crystal	space group	system	lab value	method	remark	result
LiGaSi₂O₆ clinopyroxene (001)	C2/c	5.0 Å thick	-	HISS	doubtful: it includes the strain energy of another functional's geometry	surface formation energy 1.48 J m⁻²
B2 RuAl	Pm-3m	Zr substituting for Al, 1 in 16	-	LDA	doubtful: it includes the strain energy of another functional's geometry	energy of substitution -0.03 eV
InAl3P2Sb2	R3m	(11-20) surface, 10.5 Å film	-	PET-MAD-S 1.6 (machine-learned potential)	-	surface formation energy 0.62 J m⁻²
MgPb₇Se₈	P1̄	lead-site tin (Sn_{Pb}) (site 3 of 4), substituted fraction x = 1/14	-	PBEsol	-	energy of substitution 0.18 eV
Li₂CdGeS₄	Fmm2	-	Li2CdGeS4 (Pmn21): volume 21.10 Å³/atom (296 K, diffraction)	PET-MAD-S 1.6 (machine-learned potential)	-	volume per atom 21.1 Å3/atom
Ag₃Zn₃Al (0001)	P6₃/m	11.1 Å thick	-	BEEF-vdW	doubtful: it includes the strain energy of another functional's geometry	surface formation energy 0.67 J m⁻²
beta-Mg₂Si	-	-	refractive index 4 (at 550 nm, approximate value)	HSEsol	doubtful	optical constant n at 193 nm 0.659
Sc5Te3	P-31m	Lu substituting for Sc (5-fold site), 1 in 30	-	HSE03	-	mean density of states in a window of roughly ±0.4 eV centred on EF 0.673 states/eV per atom